First-principles data

compound  space group  system  theory  result  experiment
ZrW₂  Fd3̄m, No. 227  (001) plane strained biaxially by +0.75%  PBE  average volume per atom 18.8 Å3/atom  unstrained ZrW2 (Fd-3m): volume = 18.51 Å³/atom (diffraction)
Cu  Fm-3m  -  WC  bulk elastic modulus 163 GPa  bulk modulus = 140 GPa (fcc)
CuPt-ordered GaP₀.₅As₀.₅  -  -  PBEsol  crystallographic density Dx 4.772 g/cm3; mean nearest-neighbour distance 2.379 Å; unit-cell edge length a 3.922 Å; unit-cell edge length c 19.22 Å; mean distance between the gallium site and the 4 closest atoms 2.403 Å  -
BiSbS3  -  sheet  PBEsol  unit-cell edge length a 3.924 Å; mean nearest-neighbour distance 2.724 Å; thickness t measured between outermost atomic centres 6.535 Å  -
K₂Na₃Ag₃Se₄  Cm, No. 8  -  RPBE  electron band mass 0.26 m₀  -
LaPdCdCu  F4̄3m, No. 216  -  PBE  average volume per atom 21.3 Å3/atom  -
TiNbSi₂  Pmmm, No. 47  -  r²SCAN  density of states N(E) averaged over approximately EF ± 0.2 eV 0.543 states/eV per atom; avg. Fermi velocity vF 4.959 10⁵ m/s  -
CaTiO2Te  P3m1  +6.75% shear strain between [0001] and [1-100]  BLYP  density of states N(E) averaged over approximately EF ± 0.2 eV 0.220 states/eV per atom  -
Sr₂Ti₂Bi₂OF₂  I4/mmm, No. 139  -  SevenNet-0 (machine-learned potential)  average volume per atom 20.8 Å3/atom  -
NbPtS₄  P2/m, No. 10  at p = 1 GPa  GFN1-xTB (tight binding)  density of states N(E) averaged over approximately EF ± 0.2 eV 0.879 states/eV per atom  -
ordered Sn₀.₅Si₀.₅O₂  C2, No. 5  (010) plane strained biaxially by -1.2%  PBE+D3(BJ)  electron band mass 0.60 m₀  -
MnFeCo₂  P2/m, No. 10  (010) plane strained biaxially by -1.2%  PBEsol  average volume per atom 10.8 Å3/atom  -